Calculated properties

## ordered In0.4Ga0.6P (space group R3m)
PET-OMat-S (machine-learned potential) results
ΔH_f: -0.31 eV atom⁻¹

## CaHfO6PbZr (space group F-43m)
HSE06@PBE results
calculated lowest direct bandgap: 4.691 eV

## InNbS4 (space group R-3m), pressure: 10 GPa
PET-OMat-S (machine-learned potential) results
volume per atom: 18.8 Å³ per atom

## MnS2 (manganese disulphide) (space group Pnnm)
r²SCAN results
average DOS within approximately ±0.2 eV of the Fermi level: 0.363 states/eV per atom
max. atomic spin moment m_s: 2.611 Bohr magnetons
observed: MnS2 (Pa-3): ordered moment 5 μB (for Mn, 4.2 K)

## CHf5O4 (space group R-3m)
PBE results
calculated energy gap: 0.00 eV

## CdSeTe5Zn5 (space group P3m1)
GLLB-SC results
calculated lowest direct bandgap: 1.030 eV

## GaInN6Sc4 (space group C2/m)
PBE results
shortest bond length from N to its first coordination sphere: 2.202 Å
longest N–X distance (X = first-shell neighbor): 2.303 Å

## NbS4Se4W3 (space group Pm), ε_[010] = -0.75%, uniaxial
PBE+D3(BJ) results
calculated energy gap: 0.00 eV

## hexagonal molybdenum monophosphide
LAK results
volume per atom: 14.8 Å³ per atom
observed: volume 14.35 Å³/atom (diffraction)

## ordered Si0.5Sn0.5 (space group P3m1), -1.5% (0001) biaxial strain, out-of-plane dimension fixed
PBE results
remark: doubtful: the gap is so narrow that the bands may be inverted
electron band mass: 0.16 m_0

## face-centered cubic gold
rVV10 results
average DOS within approximately ±0.2 eV of the Fermi level: 0.301 states/eV per atom
Fermi velocity averaged over the Fermi surface: 13.06 10⁵ m/s
Hill-averaged shear modulus G_H: 16.16 GPa
Young's modulus (Voigt–Reuss–Hill average): 46.58 GPa
single-crystal elastic constant C11: 143.5 GPa
single-crystal elastic constant C12: 125.0 GPa
observed: shear modulus 28 GPa (hard), Young's modulus 79 GPa (fcc, 293 K, annealed), C11 186 GPa (fcc), C12 157 GPa (fcc)

## Ga8MgNa (space group C2/m)
PET-MAD-S 1.6 (machine-learned potential) results
lowest ω_opt(Γ) (< 0 if imaginary): 34.44 1/cm

## BaSnO3 (barium tin oxide) (space group P4/mmm), keeping the SrSnO3 lattice
PBE results
avg. NN distance r_NN: 2.211 Å
average distance from the Ba site to its 8 nearest neighbors: 2.893 Å

## AgCu4NiSn2 (space group Pm), -0.8% biaxial strain parallel to (010)
r²SCAN results
average DOS within approximately ±0.2 eV of the Fermi level: 0.327 states/eV per atom
strain energy: 1.021 meV per atom
half-trace of the in-plane stress tensor (compression negative): -1.292 GPa

## Ge4S5Se2Te (space group Cm)
PET-MAD-S 1.6 (machine-learned potential) results
ΔH_f: -0.17 eV atom⁻¹

## Ga3InMg2O8 (space group R-3m)
HSE06@PBE results
calculated energy gap: 4.29 eV

## As4Fe4RbSm (space group P4/mmm)
PBE results
ΔH_f: -0.44 eV atom⁻¹

## CsGa4H4Y (space group P2/m)
PET-OMat-S (machine-learned potential) results
volume per atom: 16.8 Å³ per atom

## 4H-Ge (space group P63/mmc)
r2SCAN+rVV10 results
speed of sound (longitudinal, polycrystalline): 5.179 km/s
polycrystalline transverse sound velocity: 3.193 km/s
θ_D from the mean sound velocity: 370.9 K
observed: Ge (Fd-3m): longitudinal speed of sound 5400 m/s, transverse speed of sound 3.26 km/s, Debye temperature 374 K (compiled low-temperature limit)

## Ba2O6SnZr (space group Fm-3m)
PBE0@PBE results
calculated energy gap: 6.68 eV
observed: BaZr0.5Sn0.5O3 (alloy, Pm-3m): band gap 4.2 eV (UV-vis diffuse reflectance at room temperature)

## magnetite (Fe3O4) (space group Fd-3m)
PBEsol results
unit-cell parameter a: 8.267 Å
density: 5.445 g cm⁻³
avg. NN distance r_NN: 1.905 Å
shortest bond length from Fe to its first coordination sphere: 1.855 Å
longest Fe–X distance (X = first-shell neighbor): 2.030 Å
observed: a = 8.394 Å (magnetite, inverse spinel, Fe:O ratio 0.750), density 5.175 g/cm³ (298 K)

## Ca2F6Mg2O (space group Pmmn), +2% biaxial strain parallel to (001)
PBEsol results
remark: doubtful
harmonic mean of the directional hole effective masses: 8.236 m_0

## ordered Al0.5In0.5N (space group P2/m), P2/m ordered phase, 67% dissimilar pairs
PBEsol+D3 results
calculated lowest direct bandgap: 1.975 eV
observed: Al0.5In0.5N (alloy, wurtzite, P63mc): optical gap 2.56 eV (film, sputtered on sapphire, degenerate n-type 10^20-10^21 cm-3, Burstein-Moss shifted)

## O6PbSn2Sr (space group P4/mmm)
HSE06@PBE results
calculated lowest direct bandgap: 3.631 eV